DFT results

HfZrCO (P4/mmm), on the lattice of HfZrCN by SCAN -> calculated band-gap energy 0.00 eV
Cd3Zn2Te5 (I-4m2) by DD-RSH-CAM -> calculated band-gap energy 1.99 eV [experiment: Zn0.40Cd0.60Te (alloy, F-43m): band gap 1.84 eV (film, 4.5 K, exciton photoluminescence plus binding energy)]
hexagonal MnCoGe (P6₃/mmc, no. 194), +3% axial strain in the [112̄0] direction by vdW-DF-cx -> calculated band-gap energy 0.00 eV
In₂Sb₂S₃Se₃ (R3m, no. 160), (0001) biaxial strain, ε = -2% by HSE06+D3(BJ) -> calculated band-gap energy 1.17 eV
TaSe2 (R-3m), +3% biaxial strain in the (0001) plane, other dimensions held by r2SCAN+D3(BJ) -> calculated band-gap energy 0.00 eV [experiment: unstrained TaSe2 (2H, P63/mmc): band gap 0 eV (a metal, no gap)]
Ti2TaV3C4 (C2) by DFT-PBEsol (remark: doubtful: it relaxed to a cell whose proportions differ from the given one's by over 8%) -> calculated band-gap energy 0.00 eV
KSbO₂ (C2/c, no. 15) by DFT-PBEsol -> calculated band-gap energy 1.82 eV
La₂Ag₂O₅ (C2/m, no. 12), (100) biaxial strain, ε = -3% by hybrid DFT (HSE06) -> calculated band-gap energy 0.00 eV
Ca₂Li₃ (P3̄m1, no. 164) by DFT (LDA) -> calculated band-gap energy 0.00 eV
Si3Ge2Sn (I-4m2), +1.2% uniaxial strain along [001] by hybrid DFT (HSE06) -> calculated band-gap energy 0.80 eV
NaSrP (F-43m) by TM -> calculated band-gap energy 1.70 eV
IrCu₃Ag₂ (P3̄m1, no. 164) by DFT (LDA) -> calculated band-gap energy 0.00 eV
TiSiC₂ (P4̄m2, no. 115), -2% axial strain in the [001] direction by hybrid DFT (HSE06) -> calculated band-gap energy 1.16 eV
YLuZr (P3m1, no. 156) by DFT (r2SCAN) -> calculated band-gap energy 0.00 eV
CsAuH₂ (R3̄m, no. 166) by DSH -> calculated band-gap energy 5.82 eV
rock-salt CdS (Fm3̄m, no. 225), (001) biaxial strain, ε = +2% by hybrid DFT (HSE06) -> calculated band-gap energy 0.77 eV [experiment: unstrained CdS (hexagonal): band gap 2.5 eV (direct, bulk)]
VTaP2 (Pmc21) by hybrid DFT (HSE06) -> calculated band-gap energy 0.00 eV
Ta₃Ru₄Cu (Pmmm, no. 47), +3% axial strain in the [001] direction by DFT (r2SCAN) -> calculated band-gap energy 0.00 eV
YCu₂Ge₂ (I4/mmm, no. 139) by hybrid DFT (HSE06) -> calculated band-gap energy 0.00 eV
Ag₉Au (P4/mmm, no. 123) by hybrid DFT (HSE06) -> calculated band-gap energy 0.00 eV
HfTiVN₃ (P3m1, no. 156), biaxially strained by +1.6% in the (0001) plane, cell otherwise fixed by PBEsol+DMFT -> calculated band-gap energy 0.00 eV
TiNb₅N₆ (P6̄2m, no. 189) by DFT-PBEsol -> calculated band-gap energy 0.00 eV
Sr₂Ag (Pnnm, no. 58) by HISS -> calculated band-gap energy 0.00 eV
Al₃PSb₂ (P3m1, no. 156), 4.5 GPa by hybrid DFT (HSE06) -> calculated band-gap energy 1.09 eV